Simulation summary

[r2SCAN] KAg23S8F8 (P1): calculated Eg = 0.64 eV
[HSE06] GaAlAsP (R3m): calculated Eg = 2.08 eV
[HSE06] cubic indium germanate: calculated Eg = 3.15 eV; vs observed: In2Ge2O7 (C2/m): band gap = 4.43 eV
[HSE06] MgIn2O4 (Imma): calculated Eg = 3.01 eV
[DD-RSH-CAM with spin-orbit coupling] hafnium oxysulfide (P213): calculated Eg = 4.25 eV
[r2SCAN+rVV10] Y3In5S12 (P21/m): calculated Eg = 1.97 eV
[HSE06] aluminum tantalate (Cmmm): calculated Eg = 3.49 eV
[r2SCAN] monoclinic hafnium molybdate (C2/c): calculated Eg = 3.32 eV
[r2SCANh] B20 chromium monosilicide: calculated Eg = 0.00 eV; vs observed: band gap = 0 eV (metallic, no gap)
[HSE06] Ca2CdTeO6 (P21/c): calculated Eg = 3.83 eV; vs observed: band gap = 3.9 eV (powder, diffuse reflectance)
[r2SCAN+rVV10] lithium carbide (Immm): calculated Eg = 3.71 eV
[r2SCANh] shandite-type Ni3Sn2S2 (R-3m): calculated Eg = 0.00 eV; vs observed: band gap = 0 eV (metallic, no gap)